Calculated properties

CdSnSSe (Pmm2, #25) by optB86b-vdW => calculated bandgap 0.00 eV
NaCl, +0.75% (110) biaxial strain by GW (G₀W₀@PBE) => calculated bandgap 7.98 eV [observed: unstrained NaCl (rock salt, Fm-3m): band gap 8.75 eV (mostly low-temperature values)]
Hf2SSeTe2 (Pmm2, #25), at p = 1 GPa by HSE06 => calculated bandgap 0.00 eV
NiAg2In3 (P3m1, #156) by v2-sregTM => calculated bandgap 0.00 eV
GaAl4BAs6 (P3m1, #156) by PBEsol => calculated bandgap 0.19 eV
Y4CuO7 (C2/m, #12) by HSE06 => calculated bandgap 0.00 eV
Sr2NH (Fd-3m) by r2SCANh => calculated bandgap 2.52 eV
ordered In0.5Al0.5As (P3m1, #156) by LDA => calculated bandgap 0.44 eV
BeHg2Se2Te (P3m1, #156) by SCAN0 => calculated bandgap 1.36 eV
MoPd4Ag (Pmmm, #47), +2.4% (010) biaxial strain by HSE06 => calculated bandgap 0.00 eV
Sc2TaNbO8 (Pnc2), at 12 GPa by r2SCAN => calculated bandgap 3.39 eV
GdSn3 (P4/mmm, #123), -1% [110] uniaxial strain by PBEsol+U+SOC => calculated bandgap 0.00 eV
NiAs-type BaO (P63/mmc), -1% biaxial strain in the (10-10) plane by HSE06 => calculated bandgap 3.82 eV [observed: unstrained BaO (rocksalt, Fm-3m): band gap 4.0 eV]
YAgTe2 (P-3m1, #164) by B1WC => calculated bandgap 1.31 eV
V5ZnC2 (Immm, #71) by HSEsol => calculated bandgap 0.00 eV
Pb3S2Te (P6_3mc, #186) by HSE06 => calculated bandgap 1.79 eV
CsMnSb (P4/nmm, #129) by DD-r2SCANH => calculated bandgap 1.45 eV
orpiment (As2S3) (P2_1/c, #14), -3.6% [001] uniaxial strain by GLLB-SC => calculated bandgap 3.05 eV [observed: unstrained As2S3 (monoclinic, P21/c): band gap 2.5 eV]
LaFe2Ga (P6_3/mmc, #194), spin-unpolarized by HSE06 => calculated bandgap 0.00 eV
YScCSe (P63mc) by HSE06 => calculated bandgap 0.33 eV
Cu2HgTiS2Se2 (Fmm2, #42) by HSE06 => calculated bandgap 1.08 eV
Ag6Sn (R-3m) by PBEsol => calculated bandgap 0.00 eV
FeAu (Pm-3m) by r2SCAN (remark: not the ground state) => calculated bandgap 0.00 eV
YHCl2 (P6_3/mmc, #194), +1% [1-100] uniaxial strain by DD-RSH-CAM => calculated bandgap 6.56 eV
La2Au3Al4Ge (P-4m2), -1% uniaxial strain along [100] by HSE06 => calculated bandgap 0.00 eV
Ag5Cu2Au (Pm, #6) by PBEsol => calculated bandgap 0.00 eV
Tl5HF4 (C2/m, #12) by HSE06 => calculated bandgap 1.48 eV
YCo2B2 (Fddd, #70) by HSE06 => calculated bandgap 0.00 eV
ordered Mg0.4Cd0.6S (I-4m2, #119) by optB86b-vdW => calculated bandgap 1.77 eV
MgZrSe2 (P63/mmc) by QSGW => calculated bandgap 0.78 eV
Ca2PbO4 (I4/mmm, #139), with the lattice vectors of Ca2ZrO4 by GW (G₀W₀@r2SCAN) => calculated bandgap 3.06 eV [observed: unstrained Ca2PbO4 (orthorhombic, Pbam): band gap 2.94 eV (powder)]
ordered Mg0.5Cd0.5S (P3m1, #156), ε_biax = +2% in the (10-10) plane, all other strains zero by HSE06 => calculated bandgap 2.83 eV